{"formula": "BBe2Cl2KO3", "sg": "#155", "xc": "HSE06@PBE", "calculated band-gap energy [eV]": 7.0}
{"formula": "GeS6SiSn", "sg": "#9", "xc": "LAK", "calculated band-gap energy [eV]": 2.5}
{"formula": "ordered In0.75Ga0.25Te0.875S0.125", "sg": "#38", "case": "under an applied pressure of 2 GPa", "xc": "DFT (PBE)", "calculated band-gap energy [eV]": 0.0}
{"formula": "CdZnSn2O6", "sg": "R3", "case": "+4.5% shear strain between [11-20] and [0001]", "xc": "DFT (LDA)", "calculated band-gap energy [eV]": 0.9}
{"formula": "Nb2O8TaV", "sg": "#10", "case": "uniaxial strain ∥ [100]: -2%", "xc": "BLYP", "calculated band-gap energy [eV]": 0.0}
{"formula": "BAl3N4", "sg": "P3m1", "xc": "hybrid DFT (HSE06)", "calculated band-gap energy [eV]": 5.5}
{"formula": "SnSi5", "sg": "P3m1", "xc": "DFT (r2SCAN)", "calculated band-gap energy [eV]": 0.2}
{"formula": "MgN2Si", "sg": "#187", "xc": "r²SCAN+D3(BJ)", "calculated band-gap energy [eV]": 1.0, "observed": "MgN2Si (wurtzite-type superstructure, orthorhombic, Pna21): band gap 5.6 eV (powder, X-ray absorption and emission spectroscopy)"}
{"formula": "N3Sc2Y", "sg": "#12", "xc": "PW91", "remark": "doubtful: the gap is so narrow that the bands may be crossed or inverted", "calculated band-gap energy [eV]": 0.1}
{"formula": "Co7Fe8Ni", "sg": "#123", "case": "biaxial ε_∥ = +2%, (001) plane", "xc": "DFT (PBE)", "calculated band-gap energy [eV]": 0.0}
{"formula": "double perovskite Ba2CaO6Os", "xc": "DFT (PBEsol)", "remark": "not the ground state", "calculated band-gap energy [eV]": 0.0}
{"formula": "CsPbBr2Cl", "sg": "P4/mmm", "case": "+1.6% biaxial strain in the (100) plane", "xc": "GW (G₀W₀@LDA)", "calculated band-gap energy [eV]": 2.8, "observed": "unstrained CsPbBr2Cl (alloy, Pnma): band gap 2.59 eV"}
{"formula": "sinoite (N2OSi2)", "case": "biaxial ε_∥ = -1.5%, (010) plane", "xc": "DFT (PBEsol)", "calculated band-gap energy [eV]": 5.1}
{"formula": "Al2N7Sc5", "sg": "#12", "case": "biaxial ε_∥ = -1.5%, (001) plane", "xc": "DFT (PBE)", "calculated band-gap energy [eV]": 0.3}
{"formula": "NbO4Ru", "sg": "#65", "case": "under +2.25% shear between [100] and [010]", "xc": "DFT (r2SCAN)", "calculated band-gap energy [eV]": 0.0}
{"formula": "Al3La2O9Y", "sg": "#65", "xc": "PBE0@PBE", "calculated band-gap energy [eV]": 5.7}
{"formula": "ordered In0.5Ga0.25Al0.25N", "sg": "#8", "xc": "hybrid DFT (HSE06)", "calculated band-gap energy [eV]": 1.6}
{"formula": "S2W", "case": "2D slab, ε = +4.5% along the shortest lattice translation, zero transverse strain", "xc": "WC", "calculated band-gap energy [eV]": 1.4}
{"formula": "SnPtS2Se2", "sg": "P3m1", "xc": "rev-vdW-DF2", "calculated band-gap energy [eV]": 0.2}
{"formula": "cubic Ag2O", "sg": "#224", "xc": "hybrid DFT (HSE06)", "calculated band-gap energy [eV]": 1.2, "observed": "band gap 1.2 eV (300 K)"}
{"formula": "FeMn3P4", "sg": "#6", "case": "(010)-plane biaxial strain: +1.5%, cell clamped out of plane", "xc": "DFT (PBE)", "calculated band-gap energy [eV]": 0.0}
{"formula": "ordered Si0.25Ge0.75", "sg": "#187", "case": "uniaxial strain ∥ [1-100]: +1%", "xc": "B3PW91", "calculated band-gap energy [eV]": 1.2}
{"formula": "Mo2Ru3", "sg": "#166", "case": "(10-10)-plane biaxial strain: +2%, cell clamped out of plane", "xc": "PW91", "calculated band-gap energy [eV]": 0.0}
{"formula": "MgO", "case": "biaxial ε_∥ = +1.5%, (111) plane", "xc": "GW (G₀W₀@PBE)", "calculated band-gap energy [eV]": 6.8, "observed": "unstrained MgO (Fm-3m): band gap 7.8 eV"}
{"formula": "SnCdO2", "sg": "P4mm", "case": "on the lattice of SnZnO2", "xc": "HSE06@PBE", "calculated band-gap energy [eV]": 1.0}
{"formula": "AuGaIN", "sg": "#160", "xc": "rSCAN", "calculated band-gap energy [eV]": 0.0}
{"formula": "BaO3Ti", "sg": "#221", "case": "fixed PbTiO3 cell", "xc": "DFT (r2SCAN)", "calculated band-gap energy [eV]": 2.3, "observed": "unstrained BaO3Ti (Pm-3m): band gap 3.41 eV (thermal gap from high-temperature equilibrium conductivity (above 600 C), conductivity minimum vs PO2)"}
{"formula": "wurtzite SiGe", "sg": "P63mc", "xc": "GW (G₀W₀@PBE)", "calculated band-gap energy [eV]": 0.9, "observed": "Si0.5Ge0.5 (alloy, amorphous): optical gap 1.43 eV (film, hydrogenated a-Si,Ge:H, about 50 at.% Ge, magnetron sputtered, Tauc plot)"}
{"formula": "ordered HfGe0.5Si0.5O4", "sg": "#6", "case": "fixed Hf2SnSiO8 cell", "xc": "DFT (PBEsol)", "calculated band-gap energy [eV]": 2.0}
{"formula": "Co3Cu3Sn2", "sg": "#166", "xc": "DFT (r2SCAN)", "calculated band-gap energy [eV]": 0.0}
{"formula": "wurtzite ZnO", "sg": "P63mc", "xc": "HSE06@PBE", "calculated band-gap energy [eV]": 2.5, "observed": "band gap 3.37 eV (wurtzite)"}
{"formula": "AlB2-type LuB2", "sg": "P6/mmm", "xc": "rSCAN", "calculated band-gap energy [eV]": 0.0}